Calculated properties

1. Hf2Ta3N5 (R-3m): revPBE calculated energy band gap 0.00 eV
2. HfTi2Se6, sheet, +2.4% uniaxial strain in its plane, at right angles to a shortest lattice vector, other dimensions held: GGA-PBE strain energy 3.339 meV atom⁻¹, uniaxial stress as force per unit width (positive for tension) 1.323 N/m
3. LiAlH4 (I41/a): GGA-PBEsol cell volume per atom 8.5 Å^3/atom [measured: LiAlH4 (P21/c): volume 11.47 Å³/atom (diffraction)]
4. orthorhombic SnSiO$_{4}$ (#65), +2.4% (001) biaxial strain: PET-OMAD-S (machine-learned potential) strain energy 13.70 meV atom⁻¹, average in-plane stress (tensile positive) 8.763 GPa
5. Sn$_{6}$MgZnO$_{8}$, freestanding sheet, isotropic in-plane strain of +2%: r²SCAN (remark: doubtful) electron affinity 2.07 eV
6. monoclinic Ba$_{2}$TeO$_{5}$ (#15): SevenNet-0 (machine-learned potential) bulk modulus B$_{0}$ 78 GPa
7. CdZnO2 (I41/amd): optB88-vdW (remark: doubtful) electronic DOS in a window of about ±0.2 eV centered on the Fermi energy 0.013 states/eV per atom
8. orthorhombic InAlAsBi (#25), at the lattice parameters of InAlAsSb: PBE+D3(BJ) calculated energy band gap 0.00 eV
9. Sr2RuPbO6 (I4/m): GGA-PBEsol largest single-site spin moment (m$_{max}$) 1.629 μ_B
10. orthorhombic GdMoRe$_{3}$Si$_{2}$ (#58): PBE+U cell volume per atom 17.0 Å^3/atom
11. Zr2CB (P4/mmm): MACE-MPA-0 (machine-learned potential) cell volume per atom 14.0 Å^3/atom
12. monoclinic TiNbN$_{2}$ (#12): PET-OMAD-S (machine-learned potential) cell volume per atom 9.9 Å^3/atom
13. monoclinic TaNbV$_{2}$N$_{4}$ (#6), uniaxially strained by -0.75% along [100]: GGA-PBE lattice parameter a 7.382 Å, unit cell dimension b 2.877 Å, c-axis lattice parameter 7.451 Å, mass density 9.119 g/cc, average nearest-neighbour interatomic distance 2.107 Å, shortest V–X distance (X in the first shell) 2.061 Å
14. tetragonal CuBiOTe (#129), -0.5% (001) biaxial strain: PET-OMat-S (machine-learned potential) strain energy 0.406 meV atom⁻¹, average in-plane stress (tensile positive) -0.667 GPa
15. wurtzite mercury selenide: r²SCAN melting temperature T$_{m}$ 880.9 K [measured: HgSe (zincblende, F-43m): melting point 1071 K]
16. monoclinic Sc$_{5}$InN$_{6}$ (#12): RPBE (remark: doubtful: it includes the strain energy of another functional's geometry) enthalpy of formation -1.55 eV per atom